VW4Si10 in #139
functional: PET-OMAD-S (machine-learned potential)
elastic constant C44: 169.6 GPa
Poisson's ratio (Hill average): 0.186
longitudinal speed of sound in a polycrystal: 6.891 km/s
transverse speed of sound in a polycrystal: 4.279 km/s
elastic Debye temperature: 594.0 K

Ta3VS7Se in #156, constrained to the Ta3NbS7Se lattice
functional: PBE+D3(BJ)
mean distance to the nearest neighbour: 2.459 Å
mean distance from the V site to its 6 nearest neighbours: 2.393 Å

wurtzite CuCl
functional: GFN1-xTB (tight binding)
shear modulus (Hill average): 12.29 GPa
Young's modulus (Hill average): 34.50 GPa
elastic constant C11: 75.17 GPa
elastic constant C12: 51.55 GPa
elastic constant C13: 48.34 GPa
measured: CuCl (F-43m): shear modulus = 8.9 GPa, Young's modulus = 24.8 GPa

W2MoReS8 in #156
functional: PBE+D3(BJ)
lattice constant a: 3.148 Å
lattice constant c: 24.05 Å
density: 7.291 g/cm³
mean distance to the nearest neighbour: 2.402 Å
shortest distance from Mo to its first shell of neighbours: 2.400 Å
longest distance from Mo to its first shell of neighbours: 2.401 Å

FeCoPdAu in #47
functional: GGA-PBEsol
density: 12.85 g/cm³
mean distance to the nearest neighbour: 2.662 Å
lattice constant a: 3.733 Å
lattice constant b: 3.797 Å
lattice constant c: 3.812 Å
mean distance from the Au site to its 12 nearest neighbours: 2.673 Å

ordered W0.5Mo0.5 in #65, under biaxial strain of -1% in the (010) plane
functional: PW91
density of states within about 0.2 eV of the Fermi level: 0.539 states/eV per atom
mean Fermi velocity: 7.547 10⁵ m/s

ordered LiTa0.5Nb0.5O3 in #146, +1.6% uniaxial deformation along [0001]
functional: GGA-PBE
hole mass (harmonic mean over directions): 1.814 m_e
energy relative to the unstrained cell: 1.575 meV/atom
uniaxial stress, positive in tension: 3.172 GPa

Ni7AuIn4 in #10, +4.5% [100]/[010] shear strain
functional: r²SCAN
remark: doubtful
longest distance from In to its first shell of neighbours: 3.344 Å

YNbO4 in P-4m2, at 10 GPa
functional: DFT-LDA
volume: 10.6 Å³ per atom
measured: YNbO4 (C2/c) at ambient pressure: volume = 12.22 Å³/atom (diffraction)

GeSc2Se2Te2 in #119
functional: GGA-PBE
energy of formation: -0.97 eV per atom

VMo2N3 in #187
functional: SevenNet-0 (machine-learned potential)
shear modulus (Hill average): 97.61 GPa
Young's modulus (Hill average): 264.5 GPa
elastic constant C11: 431.6 GPa
elastic constant C12: 242.9 GPa
elastic constant C13: 172.8 GPa
elastic constant C33: 729.8 GPa

Zn6S3Se2Te in #123
functional: GGA-PBE
remark: doubtful
density of states within about 0.4 eV of the Fermi level: 0.210 states/eV per atom

2H-SnS2 in #164
functional: PBE+D3(BJ)
lattice constant a: 3.665 Å
lattice constant c: 5.802 Å
density: 4.498 g/cm³
mean distance to the nearest neighbour: 2.580 Å
measured: a = 3.648, c = 5.899 Å (hexagonal), density = 4.5 g/cm³ (288 to 298 K)

Rb4Pd3Ni3S8 in C2
functional: r²SCAN
volume: 23.7 Å³ per atom

ZrW2 in Fd-3m, +2.4% uniaxial strain along [111]
functional: DFT-LDA
volume: 17.9 Å³ per atom
measured: unstrained ZrW2 (Fd-3m): volume = 18.51 Å³/atom (diffraction)

ordered In0.5Ga0.5N in #160
functional: r²SCAN
mean electron mass: 0.07 electron masses